DFT (PBE) gives Eu(OH)2 [Pnma] a volume per atom of 11.9 Å³/atom.
DFT (r2SCAN) gives Li2NiF4 (lithium tetrafluoronickelate(II)) [P1] a volume per atom of 10.0 Å³/atom.
hybrid DFT (HSE06) predicts that K2CdSiS4 [Pmmn] has a volume per atom of 30.6 Å³/atom.
DFT (r2SCAN) predicts that Cu4O4F [C2/c] has a volume per atom of 11.2 Å³/atom.
DFT (PBE) predicts that TbNbO4 (terbium niobate) [C2/c] has a volume per atom of 12.8 Å³/atom. When it is measured, the volume is 12.99 Å³/atom (296 K, diffraction).
r2SCANh gives Ba2LaBiO6 [C2/m] a volume per atom of 16.9 Å³/atom.
DFT (r2SCAN) gives Li3Ni2N2 [Pmm2] a volume per atom of 12.0 Å³/atom.
DFT (r2SCAN) predicts that Cs3BAs2 [C2/c] has a volume per atom of 39.7 Å³/atom.
r2SCAN+rVV10 predicts that NaH2P3O6F6 [Cc] has a volume per atom of 14.1 Å³/atom.
DFT (PBE) predicts that antiperovskite rubidium auride oxide has a volume per atom of 35.3 Å³/atom. Experiment gives Rb3AuO (Pm-3m) a volume of 33.29 Å³/atom (diffraction).
DFT (r2SCAN) predicts that NaAg(CN)2 [C2/m] has a volume per atom of 17.1 Å³/atom. Experiment gives NaAg(CN)2 (C2/c) a volume of 17.61 Å³/atom (diffraction).
rev-vdW-DF2 predicts that orthorhombic tin monosulfide [Pnma] has a volume per atom of 24.6 Å³/atom. Measurements on it find a volume of 24.19 Å³/atom (diffraction).
DFT (r2SCAN) predicts that Mn3Co20B6 [Fm-3m] has a volume per atom of 9.8 Å³/atom.
r2SCAN+rVV10 gives CaBe2N2 [I4/mcm] a volume per atom of 10.4 Å³/atom. As measured, it has a volume of 10.64 Å³/atom (diffraction).
PBE0 gives Ba2SrWO6 [Fm-3m] a volume per atom of 15.9 Å³/atom.
DFT (PBE) gives LuNi [P63/mmc] a volume per atom of 19.8 Å³/atom.
r2SCAN+U predicts that KNa2FeF6 [Fm-3m] has a volume per atom of 16.5 Å³/atom.
r2SCAN+rVV10 predicts that NaHF2 (sodium hydrogen difluoride) [R-3m] has a volume per atom of 11.4 Å³/atom. In experiments on it, the volume is 11.98 Å³/atom (diffraction).
DFT (r2SCAN) gives V2W15P3 [Amm2] a volume per atom of 15.2 Å³/atom.
r2SCAN+rVV10 gives MnThO [P4/nmm] a volume per atom of 20.2 Å³/atom.
DFT (r2SCAN) gives Os2TaAl [Fm-3m] a volume per atom of 14.8 Å³/atom.
DFT (r2SCAN) gives Li3Sc3As4 [R-3m] a volume per atom of 17.7 Å³/atom.
DFT (r2SCAN) gives WFeB2 [Pnma] (without spin polarization) a volume per atom of 9.1 Å³/atom.
DFT (PBE) predicts that K2AuAs [Cmcm] has a volume per atom of 30.8 Å³/atom.